Calculated properties

TlVCl3 (P63/mmc) was studied in r²SCAN+rVV10, where its cell volume per atom equals 24 Å^3/atom.
Bi2ZnTe2S2 (R-3m) was studied in r²SCAN+rVV10, where its cell volume per atom equals 28 Å^3/atom.
In the lab, Pt3Pb (Pm-3m) shows a volume of 16.71 Å³/atom (diffraction). Within r²SCAN, L12 Pt3Pb is found to have a cell volume per atom of 17 Å^3/atom.
Within r²SCAN+rVV10, RbHf2Zr2N5 (R-3m) is found to have a cell volume per atom of 13 Å^3/atom.
NaGaSe2 (I4/mcm) was studied in r²SCAN, where its cell volume per atom equals 23 Å^3/atom.
Within HSE, CaBi2O6 (P-31m) is found to have a cell volume per atom of 15 Å^3/atom.
Within r²SCAN+U, KNiMnSbO6 (P6322) is found to have a cell volume per atom of 15 Å^3/atom.
Within r²SCAN+rVV10, Zr2N2Po (P-3m1) is found to have a cell volume per atom of 17 Å^3/atom.
Mg12Cd5Zn12GeSe30 (Cm) was studied in HSEsol, where its cell volume per atom equals 25 Å^3/atom.
In the lab, ZrO2 (Pca21) shows a volume of 11.28 Å³/atom (diffraction). polar orthorhombic zirconium(IV) oxide was studied in r²SCAN, where its cell volume per atom equals 11 Å^3/atom.
Within HSE, CuZn2AlSe4 (I-42m) is found to have a cell volume per atom of 23 Å^3/atom.
Within r²SCAN+rVV10, HfNiGe (F-43m) is found to have a cell volume per atom of 16 Å^3/atom.
Within r²SCAN+rVV10, Sr2Mg3Se5 (C2/m) is found to have a cell volume per atom of 24 Å^3/atom.
KNbSi3O9 (P-6c2) was studied in r²SCAN, where its cell volume per atom equals 14 Å^3/atom.
Within r²SCAN, ScNb3S6 (P6322) is found to have a cell volume per atom of 19 Å^3/atom.
Within r²SCAN+rVV10, TlAlAs2 (P-4m2) is found to have a cell volume per atom of 26 Å^3/atom.